First-principles data

crystal; space group; method; remark; result; measured
Tm4Mn4Sn7; I4/mmm; r2SCAN; -; "number of 5p electrons per tin atom in filled states 3.1; occupied Sn 5p band centre relative to EF -2.81 eV"; -
Y2FeIn; P4/mmm; r2SCAN; -; "unscreened Drude ħω_p 3.87 eV; unscreened plasma energy (minimum over polarisation directions) 3.00 eV; lowest plasmon energy 12.53 eV; solar absorptance αs (opaque) 48 %; visible transmittance T_vis at a film thickness of 10 nm 24 %; spectral width of the hyperbolic regime 0.00 eV"; -
CaRh3O4; Pm-3n; r2SCAN; -; "absorption cross section per unit volume of a small sphere in water from 400 to 700 nm 23 μm²/μm³; absorption cross section per unit volume of a small sphere in water from 700 to 1350 nm 16 μm²/μm³"; -
Gd2MoO3(SeO3)3; P-1; r2SCAN; -; "average Gd Bader charge 2.28 e; average Mo Bader charge 2.79 e; average Se Bader charge 2.10 e; average O Bader charge -1.14 e"; -
Tl2Zr3OF12; R-3m; r2SCAN; -; "Zr-site Vzz -6.62 ×10²¹ V/m²; (Vxx − Vyy)/Vzz at the Zr site 0.58; Zr quadrupolar coupling constant CQ (absolute value) 28.2 MHz; highest ν_NQR(Zr) 7.98 MHz; O-site Vzz -0.054 ×10²¹ V/m²; (Vxx − Vyy)/Vzz at the O site 0.00"; -
BaPd2P2; P4/mmm; r2SCAN; -; density of states at the Fermi level 0.20 per eV per atom; -
BaMnF5; C2/c; r2SCAN+U; -; "hull distance 31 meV per atom; crystallographic density Dx 4.74 g/cm^3"; -
NbVMo; Imma; r2SCAN; -; "absorption cross section per unit volume of a small sphere in water from 400 to 700 nm 8.6 μm²/μm³; absorption cross section per unit volume of a small sphere in water from 700 to 1350 nm 2.7 μm²/μm³"; -
Sc3Co8Ga; R3m; r2SCAN; -; "smallest cobalt–cobalt separation d_min 2.39 Å; NN Sc–Co separation 2.74 Å; NN Co–Ga separation 2.75 Å"; -
Sr2Pd3Ge; R-3m; r2SCAN; metallic, and in good metals electrons carry most of the heat; "electronic heat conductivity λe at room temperature by the Wiedemann–Franz–Lorenz law 30 W/m-K; ratio of bulk to shear moduli (K/G) 3.40; longitudinal sound velocity vL 3.90 km/s; shear wave velocity 1.79 km/s; vm 2.02 km/s; Debye temperature (ΘD) 220 K; lower limit of lattice thermal conductivity 0.56 W/m-K"; -
TlCdScF6; Imma; r2SCAN; -; "average Tl Bader charge 0.91 e; average Cd Bader charge 1.52 e; average Sc Bader charge 2.25 e; average F Bader charge -0.78 e"; -
Ca2Pd3GaAl4; P-4m2; r2SCAN; -; "unscreened Drude ħω_p 5.18 eV; unscreened plasma energy (minimum over polarisation directions) 3.52 eV; lowest plasmon energy 13.34 eV; −Re(ε)/Im(ε) at a wavelength of 633 nm 1.1; solar absorptance αs (opaque) 27 %; visible transmittance T_vis at a film thickness of 10 nm 33 %"; -
Mg3Ru2ZnSn3; P-62m; r2SCAN; -; "Ru quadrupolar coupling constant CQ (absolute value) 82.2 MHz; highest ν_NQR(Ru) 24.7 MHz; Zn-site Vzz 1.98 ×10²¹ V/m²; (Vxx − Vyy)/Vzz at the Zn site 0.00; Zn quadrupolar coupling constant CQ (absolute value) 5.85 MHz; highest ν_NQR(Zn) 1.76 MHz"; -
La3AuZn2; P4/mmm; r2SCAN; -; "NN La–Zn separation 3.22 Å; NN La–Au separation 3.26 Å"; -
cubic perovskite RbZnF3; Pm-3m; r2SCAN; -; cell volume per atom 14 Å³ per atom; RbZnF3 (P63/mmc): volume 14.50 Å³/atom (diffraction)
K2Y4Sn2S11; P4/ncc; r2SCAN+rVV10 shifted to the HSE06 gap; -; "long-wavelength refractive index 2.25; high-frequency relative permittivity 5.05; index of refraction at 589 nm 2.38; birefringence Δn at long wavelengths 0.030; birefringence value (Δn) at λ = 589 nm 0.026; direct absorption onset at α = 1 μm⁻¹ 3.21 eV"; -